PBEsol+D3 run on Ga2PAs [P-4m2], (100) surface, 5.9 Å film finished: ionization energy = 5.0 eV
PBE0@PBE run on InAlS₃(11-20) surface [R3c], 12.6 Å thick layer finished: ionization energy = 7.2 eV
HSEsol run on ordered Na₀.₅Li₀.₅H₂N(010) surface [Fdd2], 6.3 Å thick layer finished: ionization energy = 4.8 eV
HSE06@PBE run on α-GeSe [Pnma], sheet, 3 layers finished: ionization energy = 4.8 eV [measured: GeSe (orthorhombic (GeS-type, Pnma)): ionisation energy 5.47 eV (photoemission)]